Compound  Space group  Functional  Result  measured
Cs3AuC4  I4/mmm  HSE06  volume per atom 35.4 Å³ per atom  -
cubic strontium dichloride  -  r2SCAN0  total magnetic moment per atom 0.00 μB per atom  -
RbAuCO<sub>3</sub>  Pmma  HSE06+D3  computed VBM–CBM gap 1.97 eV  -
NiZrS2  C2/m  r2SCAN  enthalpy of formation -1.36 eV per atom  -
Co<sub>3</sub>Ge (cobalt germanide)  Fm-3m  r2SCAN  shear modulus G 81.4 GPa; E 215 GPa  -
Lu4P2S3  Cm  HSE06  computed direct band gap 1.60 eV  -
OsGaAl<sub>2</sub> intermetallic  P4<sub>2</sub>/mnm  PBE  enthalpy of formation -0.38 eV per atom  -
CsRbCaSi<sub>4</sub> (cesium rubidium calcium silicide)  P2<sub>1</sub>/m  r2SCAN  total magnetic moment per atom 0.00 μB per atom  -
Mn<sub>3</sub>Co<sub>2</sub>NiAs<sub>3</sub> (manganese cobalt nickel arsenide)  Amm2  r2SCAN  volume per atom 13.3 Å³ per atom  -
Sr<sub>2</sub>Cu<sub>3</sub>O<sub>6</sub> (strontium copper oxide)  C2/m  PBE  volume per atom 14.7 Å³ per atom  -
Ca<sub>2</sub>Pd<sub>4</sub>GeAs  Pmn2<sub>1</sub>  r2SCAN  enthalpy of formation -0.84 eV per atom  -
FeNiB (iron nickel boride)  Ima2  r2SCAN  volume per atom 8.9 Å³ per atom  -
Li2BeF4  Pbam  r2SCAN  volume per atom 8.0 Å³ per atom  Li2BeF4 (R-3): volume = 10.82 Å³/atom (diffraction)
BaPtPbF (barium platinum lead fluoride)  P4/nmm  r2SCAN  crystallographic density D<sub>x</sub> 9.35 g/cc; energy relative to the most stable decomposition products 154 meV atom⁻¹; cohesive energy E<sub>c</sub> 4.68 eV per atom; electronic DOS g(E<sub>F</sub>) 0.28 per eV per atom  -
Mg4Se3  P-43m  HSE06  computed VBM–CBM gap 1.03 eV  -
BaFe<sub>2</sub>OS<sub>2</sub>  Pmmn  PBE  enthalpy of formation -1.25 eV per atom  -